formula; symmetry; case; experimental value; functional; remark; result
Bi₂O(SeO₃)₂; P4₂/ncm; -; -; r²SCAN+rVV10; -; bulk modulus 95 GPa
HgMo₃S₆; P6₃22; temperature: 900, bands: hse06, carriers: holes, doping: 19; -; perturbation theory (r²SCAN); -; electronic permittivity, as AMSET was given it 9.2
Sr₄Ga₁₀Ge₁₃; I4̄3m; -; -; r2SCAN; -; volume 22 Å³ per atom
LaPd₄Au₇Hg; Imm2; -; -; r2SCAN; -; "density 14.69 g/cm³; energy above competing phases 30 meV/atom; cohesive energy 3.80 eV/atom; states at Fermi level 0.33 per eV per atom"
TiH₂; R3̄m; spin-orbit: if heavy; -; r2SCAN; -; "logarithmic mean energy of the phonons that couple 8.4 meV; London penetration depth without defects in r2SCAN, with any correction for spin-orbit coupling 83 nm; coherence length without defects in r2SCAN, with any correction for spin-orbit coupling 784 nm; product of λ and the phonons' mean square energy in r2SCAN, with any correction for spin-orbit coupling 646 meV²"
ZnSc₅N₆; R3m; -; -; r2SCAN; -; formation energy -1.7 eV per atom
AgScTe₂; P3m1; temperature: 900, bands: hse06, carriers: electrons, doping: 19; -; perturbation theory (r²SCAN); -; electronic permittivity, as AMSET was given it 10.7
ZnPt₂O₅; Pmn2₁; -; -; Boltzmann equation in r²SCAN; -; "share of the lattice thermal conductivity that is tunnelling between modes at 300 K by the Boltzmann equation in r2SCAN 0.87 %; ratio of the best direction's lattice thermal conductivity to the worst's at 300 K by the Boltzmann equation in r2SCAN 5.33; lattice thermal conductivity in its worst direction at 300 K by the Boltzmann equation in r2SCAN 11.28 W/(m K); mean width of the phonons, as a share of their frequency, at 300 K by the Boltzmann equation in r2SCAN 0.51 %; mean lattice thermal conductivity in r2SCAN at 300 K 32.2 W/(m K)"
Sc3BN; R-3m; spin-orbit: if heavy; -; r2SCAN; -; "logarithmic mean energy of the phonons that couple in r2SCAN, with any correction for spin-orbit coupling 36.3 meV; London penetration depth without defects in r2SCAN, with any correction for spin-orbit coupling 67 nm; coherence length without defects in r2SCAN, with any correction for spin-orbit coupling 1248 nm; product of λ and the phonons' mean square energy in r2SCAN, with any correction for spin-orbit coupling 679 meV²"
RhIr₂Sn₃; Amm2; spin-orbit: if heavy; -; the bands' velocities (r²SCAN, with PBEsol's spin-orbit correction); -; plasma energy in r2SCAN, with any correction for spin-orbit coupling 5.34 eV
Sc4TiTaMo4C10; P-3m1; (10-16) surface; -; r2SCAN; -; work function 4.3 eV
AgGa2Ge2As5; C2; temperature: 300, grain: 50; -; Boltzmann equation in r²SCAN; "without scattering by electrons; metallic, and in good metals electrons carry most of the heat; the lattice part leaves out scattering by electrons, so may be too high"; "mean lattice thermal conductivity at 300 K by the Boltzmann equation in r2SCAN 7.71 W/(m K); lattice thermal conductivity in its worst direction at 300 K by the Boltzmann equation in r2SCAN 7.55 W/(m K); ratio of the best direction's lattice thermal conductivity to the worst's at 300 K by the Boltzmann equation in r2SCAN 1.05; mean lattice thermal conductivity in r2SCAN at 300 K in grains of 50 nm 2.6 W/(m K)"
In(TeO3)F; P21/c; -; -; r2SCAN; -; bulk modulus 42 GPa
Zr4CN3; P63/mmc; -; -; phonons alone in r²SCAN, at 300 K; -; mean free path of electrons at 300 K in r2SCAN 6.1 nm
Cu₂AuVSe₄; P3₁; -; -; HSE06; -; theoretical least direct gap 1.72 eV
NdNbO₄; I4₁/amd; -; -; r²SCANh; 4f levels left out; "theoretical least direct gap 5.59 eV; theoretical band gap with spin-orbit coupling 5.56 eV"
La2Ir2O7; Fd-3m; double counting: following, bands: r2scan, kelvin: 600; -; r²SCAN+DMFT at 600 K; -; resistivity's change with a tenth of the assumed scattering rate 50 %
La₂InN₃; Pnma; -; -; r2SCAN; -; formation energy -1.1 eV per atom
Nb₂BSe; P6₃/mmc; -; -; r2SCAN; -; bulk modulus 174 GPa
Ba2CdTaO6; Fm-3m; -; -; r2SCAN; -; theoretical band gap 0.0 eV
Ir₅Si₃; R3̄m; -; -; r2SCAN; -; formation energy -0.6 eV per atom
LuPO₄; Cmcm; -; LuPO4 (I41/amd): highest zone-centre phonon = 1067 cm⁻¹ (295 K, micro-Raman); r2SCAN; without LO-TO splitting; highest zone-center phonon frequency 1098 cm⁻¹
HgIn2Te3Se; P3m1; -; -; r²SCAN+rVV10; -; net magnetic moment 0.0 μB per atom
LiGaAs₄; P4₁; (100)-oriented surface; -; r2SCAN; -; work function 4.7 eV
Ta₇Mo₂Ga₃; P4₂/mmc; -; -; r2SCAN; -; bulk modulus 199 GPa
ordered Ta₀.₂Nb₀.₈Cd; Amm2; -; -; r2SCAN; -; resistivity at 300 K 43 μΩ cm
CaSn₄Te₅; I4/m; temperature: 600, bands: hse06, carriers: holes, doping: 19; -; r²SCAN's bands fitted to HSE06's (with spin-orbit coupling); -; band gap of the bands used, in HSE06 with spin-orbit coupling 0.71 eV
Sr₃La₂Te₁₀; I4/mmm; -; -; r2SCAN; -; "least plasma energy over polarisations 0.53 eV; ratio of the second-greatest to the greatest of the three principal plasma energies 1; share of sunlight that a flat surface absorbs 45 %; plasmonic quality −ε1/ε2 at 1064 nm 3.49; reflectance at 1064 nm 69 %; contrast of the reflectance between polarisations at 1064 nm 73 points"
ZnSc2O4; Fd-3m; -; -; r2SCAN; -; bulk modulus 165 GPa
MgNb₂O₆; P4₂/mnm; (100)-oriented surface; -; r2SCAN; -; surface energy 1.0 J/m²
In2WO4; P-3m1; -; -; HSE06; -; "theoretical least direct gap 3.56 eV; theoretical band gap with spin-orbit coupling 3.08 eV; density 5.56 g/cm³; energy above competing phases 133 meV/atom"
NaSrLaZn₃O₆; P2₁2₁2₁; -; -; r2SCAN; -; bulk modulus 99 GPa